Computed values

r2SCAN meta-GGA run on Mo4 Na2 O13 (P-1, triclinic) finished: net spin moment = 0.00 μB/atom
HSE06 hybrid DFT run on GaAlO3 (Pna21) finished: computed min. direct gap = 5.45 eV [measured: GaAlO3 (alloy, R-3c): band gap = 6.45 eV (film, XPS energy-loss onset)]
r2SCAN meta-GGA run on Mg31 O40 Ru1 Zn8 (P4/mmm, tetragonal) finished: formation enthalpy = -2.62 eV per atom
r2SCANh run on ReSiP (P3m1) finished: mean atomic volume = 15.9 Å3/atom
r2SCAN meta-GGA run on F2 Gd1 K1 O1 (Pnma, orthorhombic) finished: formation enthalpy = -3.47 eV per atom
r2SCANh run on Mn1 N32 Nb1 Sr24 W6 (P1, triclinic) finished: mean atomic volume = 18.5 Å3/atom
HSE06 hybrid DFT run on Cu2 K1 Nb1 S4 (Ama2, orthorhombic) finished: computed min. direct gap = 2.76 eV
r2SCAN meta-GGA run on Mn4 Sb2 Si1 (I4/mcm, tetragonal) finished: elastic shear modulus = 37 GPa, Young's modulus of elasticity = 89 GPa
r2SCAN meta-GGA run on La3 Pd17 Sr4 (P-43m, cubic), neutral vacant palladium site, palladium-rich environment finished: defect formation energy = -0.25 eV
the study of doping limits (r2SCAN+rVV10, against HSE06's band edges) run on SrBe2P2 (I4/mmm) finished: p-type Fermi level limit above E_v = -0.33 eV, depth of the n-type pinning level below the bottom of the conduction band = -0.18 eV
RPBE run on orthorhombic copper(II) sulphide, (001) face, slab: large finished: H adsorption energy (RPBE) = -0.35 eV
DFT (PBEsol) run on Hf6 N9 Na2 Tl1 (P-31m, trigonal), neutral vacant nitrogen site, nitrogen-rich environment finished: defect formation energy = 3.41 eV
DD-RSH-CAM with spin-orbit coupling run on Al4 In1 N5 (P2_1, monoclinic) finished: offset of the lowest direct gap above the band gap calculated with DD-RSH-CAM = 0.00 eV
r2SCAN meta-GGA run on cubic barium difluoride, (111) face finished: ionization energy = 7.62 eV
r2SCAN meta-GGA run on C1 O1 Sc2 (R-3m, rhombohedral) finished: net spin moment = 0.00 μB/atom
r2SCAN meta-GGA run on B6 Fe1 V1 (Pmn2_1, orthorhombic) finished: mean atomic volume = 7.4 Å3/atom
r2SCAN meta-GGA run on Nb2B (I4/mcm), (103) surface finished: γ_surf = 2.94 J/m2
r2SCAN meta-GGA run on Co1 Fe1 Si1 (Pnma, orthorhombic) finished: net spin moment = 1.14 μB/atom
r2SCAN meta-GGA run on Co7 Ni1 Si16 (Fm-3m, cubic) finished: mean atomic volume = 12.5 Å3/atom
r2SCAN meta-GGA run on φ-AgIn2 (I4/mcm) finished: elastic shear modulus = 15 GPa, Young's modulus of elasticity = 42 GPa
r2SCAN+rVV10 run on Ni2 Sb1 Te2 (P6_3/mmc, hexagonal) finished: mean atomic volume = 20.8 Å3/atom [measured: volume = 20.75 Å³/atom (diffraction)]
HSE06 hybrid DFT run on Al2 Ba6 Ga10 O25 (P1, triclinic) finished: computed min. direct gap = 4.98 eV, computed E_gap with SO coupling = 4.95 eV
r2SCAN meta-GGA run on In1 K1 Rb2 Sb2 (Ibam, orthorhombic) finished: mean atomic volume = 41.5 Å3/atom
r2SCAN meta-GGA run on Pu2C3-type diyttrium tricarbide finished: mean atomic volume = 14.0 Å3/atom
r2SCAN meta-GGA run on Cl2 F1 Ga1 (P6_3/m, hexagonal) finished: energy separation to the next conduction band at the CBM = 0.68 eV, smallest separation ΔE_min to the next band for near-edge hole states = 0.00 eV, effective hole mass m_h* along the direction of smallest mass = 10.01 m0, maximum eigenvalue of the hole effective-mass tensor = 19.36 m0, depth of the highest opposite-spin valence state below the valence band maximum = 0.00 eV, energy separation to the next band at the valence band maximum = 0.00 eV
r2SCAN meta-GGA run on Au1 Mo4 N2 (P6_3/mmc, hexagonal) finished: mean atomic volume = 12.7 Å3/atom
r2SCAN+rVV10 run on NbOI3 (niobium(V) oxytriiodide) (C2, monoclinic), (10-1) face finished: γ_surf = 0.16 J/m2
r2SCAN meta-GGA run on Ge1 O6 W1 Zn1 (P312, trigonal) finished: net spin moment = 0.00 μB/atom
r2SCAN+rVV10 run on B2 Cs1 Si1 (I4/mmm, tetragonal) finished: bulk modulus K = 37 GPa
r2SCAN meta-GGA run on NaMgPO4 (sodium magnesium orthophosphate) (Pnma, orthorhombic) finished: mean atomic volume = 10.7 Å3/atom [measured: NaMgPO4 (P212121): volume = 10.93 Å³/atom (diffraction)]
r2SCAN+rVV10 run on Rb2LaSb4O12F (R-3), (0001) surface (remark: may be polar) finished: γ_surf = 0.73 J/m2
a hybrid's calculation of manganese's light (HSE06 ΔSCF on r2SCAN+U's structure, scaled to measurement) run on α-Sr2V2O7 (P-1) finished: photon energy of Mn(II) emission = 1.75 eV